First-principles data

When Mo15Co in Pm-3m (+1.5% uniaxial strain parallel to [111]) is calculated with GGA-PBEsol, the net magnetic moment μ is 0.10 μB/atom.
When awaruite (Ni3Fe) is calculated with GGA-PBEsol, the C44 is 145.4 GPa, the largest atomic spin magnetic moment is 2.828 Bohr magnetons, the ν_H is 0.293, the speed of sound (longitudinal, polycrystalline) is 6.348 km/s, the polycrystalline shear wave velocity is 3.434 km/s and the θ_D from the mean sound velocity is 519.5 K. In experiments on Ni3Fe (Pm-3m), the C44 is 124 GPa (298 K) and the ordered moment is 2.75 μB (for Fe, neutron diffraction). In experiments on Ni3Fe (phase not stated), the Debye temperature is 400 K (calorimetric, approximate value, specific heat).
We ran PET-OMat-S (machine-learned potential) on CuAgC4N6 in Amm2 (remark: doubtful: it relaxed to a cell whose proportions differ from the given one's by over 8%) and found that its average volume per atom is 18.2 Å^3/atom.
We ran HSE on HfTiVN4 in Cmc21 and found that its electronic density of states near the Fermi level (within about 0.4 eV) is 0.098 states/eV per atom.
We ran r²SCAN on PbGeSeO6 in P312 and found that its theoretical minimum direct band gap is 2.606 eV.
When ZrSeTe in C2/m (-0.8% uniaxial strain parallel to [010]) is calculated with SOGGA, the electronic density of states near the Fermi level (within about 0.2 eV) is 0.173 states/eV per atom.
We ran PET-MAD-S 1.6 (machine-learned potential) on AlB2-type MoB2 (+1.5% biaxial strain parallel to (11-20)) and found that its average volume per atom is 9.0 Å^3/atom. As measured, unstrained MoB2 (P6/mmm) has a volume of 8.27 Å³/atom (diffraction).
We ran GGA-PBEsol on Al7N3As3Sb in Imm2 and found that its electronic density of states near the Fermi level (within about 0.4 eV) is 0.133 states/eV per atom.